When Cu<sub>21</sub>OTe<sub>16</sub> (Pm) is calculated with DFT-PBEsol, the volume is 19.4 Å³ per atom.
When CaSb<sub>2</sub>O<sub>4</sub> (C2/m) is calculated with HSEsol, the volume is 16.6 Å³ per atom.
When ordered AcZrTa<sub>0.5</sub>Nb<sub>0.5</sub>O<sub>6</sub> (P2) is calculated with PBE0, the volume is 15.0 Å³ per atom.
When alpha-MgCl<sub>2</sub> is calculated with r2SCAN+rVV10, the volume is 22.1 Å³ per atom. Experimentally, it has a volume of 21.88 Å³/atom (diffraction).
We ran DFT-r2SCAN on LiLuNi2Zn2 (Cmmm) and found that its volume is 14.6 Å³ per atom.
When AlS<sub>3</sub>O<sub>9</sub>Cl<sub>3</sub> (P-3) is calculated with optB86b-vdW, the volume is 18.1 Å³ per atom.
We ran r2SCANh on WGaN<sub>3</sub> (Cc) and found that its volume is 16.5 Å³ per atom.
When MoHS (R3m) is calculated with DFT-r2SCAN, the volume is 14.7 Å³ per atom.